{"compound": "NiAl3 (nickel trialuminide)", "space_group": "R-3m", "system": "cadmium on the aluminum site (CdAl) (3-fold site), 8.33% Cd doping", "method": "PBE", "electronic DOS in a window of about ±0.4 eV centered on the Fermi energy [states/eV per atom]": 0.368}
{"compound": "HfTiSiGe", "space_group": "Pmmm", "method": "PBE", "electronic DOS in a window of about ±0.4 eV centered on the Fermi energy [states/eV per atom]": 0.566, "mixing energy relative to Ti2SiGe and Hf2SiGe in the Pmmm structure [meV atom⁻¹]": 8.153}
{"compound": "ordered CdS0.6Se0.4 (100)", "space_group": "I-4m2", "system": "4.2 Å thick film", "method": "r²SCAN", "ionization potential (IP) [eV]": 6.00}
{"compound": "ScVSi4", "space_group": "F222", "method": "PBEsol", "K0 [GPa]": 140}
{"compound": "GeSb2Te4", "space_group": "R3m", "system": "sheet, 1 layer", "method": "r2SCAN+rVV10", "nearest-neighbor distance averaged over all atoms [angstrom]": 2.962, "out-of-plane distance between the outermost atoms [angstrom]": 11.08, "lattice constant a [angstrom]": 4.220}
{"compound": "Co1 I2 Pd5", "space_group": "I4/mmm", "system": "ultrathin sheet, 1 ML", "method": "LDA", "WF [eV]": 4.59}
{"compound": "MgZn3S2Se2", "space_group": "Fmm2", "method": "LAK", "remark": "doubtful: it includes the strain energy of another functional's geometry", "heat of formation [eV/atom]": -1.12}
{"compound": "SiO2 (silica)", "space_group": "P6_322", "system": "neutral interstitial lithium atom (Li_i), Si-rich environment, 36 atoms per supercell", "method": "PET-OMat-S (machine-learned potential)", "energy of formation [eV]": -0.38}
{"compound": "CrMnAlSb", "space_group": "P21", "system": "(001) surface, 5.0 Å film", "method": "optB88-vdW", "electronic DOS in a window of about ±0.2 eV centered on the Fermi energy [states/eV per atom]": 0.883, "degree of spin polarisation around EF [%]": -17.87, "largest atomic spin magnetic moment [μ_B]": 3.713}
{"compound": "S1 Ta1 Te1", "space_group": "R3m", "system": "ultrathin sheet, number of layers: 2", "method": "PBE+D3(BJ)", "nearest-neighbor distance averaged over all atoms [angstrom]": 2.577, "out-of-plane distance between the outermost atoms [angstrom]": 9.779, "mean interlayer d-spacing [angstrom]": 6.401}
{"compound": "SbAs (antimony arsenide)", "space_group": "R3m", "system": "(11-20) surface plane, 8.1 Å thick film", "method": "PBE", "remark": "doubtful: it includes the strain energy of another functional's geometry", "surface energy σ [J/m^2]": 0.31}
{"compound": "Be1 Cd1 Hg1 Se3", "space_group": "P3m1", "system": "gallium on the beryllium site (GaBe), 1 in every 4 substituted", "method": "HSE06", "calculated widest band gap in the vicinity of the Fermi level [eV]": 0.206, "calculated gap between the highest occupied and lowest unoccupied levels [eV]": 0.000}
{"compound": "As1 Au3 S3", "space_group": "R3c", "method": "PET-MAD-S 1.6 (machine-learned potential)", "K0 [GPa]": 29}
{"compound": "Mo2 Nb1 S8 W1", "space_group": "Pmm2", "system": "iodine on the sulfur site (IS) (site 4 of 4), 1 in every 16 substituted", "method": "PBE+D3(BJ)", "substitutional energy [eV]": 0.75}
{"compound": "graphite (C)", "space_group": "P63/mmc", "system": "sheet, 4 layers", "method": "rev-vdW-DF2", "WF [eV]": 4.46, "lab value": "C (graphene, P63/mmc): work function = 4.5 eV (monolayer, UPS)"}
{"compound": "GeSi2N4", "space_group": "Pm", "system": "neutral Ge vacancy (site 1 of 2), 28-atom cell, from the pure elements", "method": "PBEsol", "remark": "doubtful: it includes the strain energy of another functional's geometry", "energy of formation [eV]": 9.45}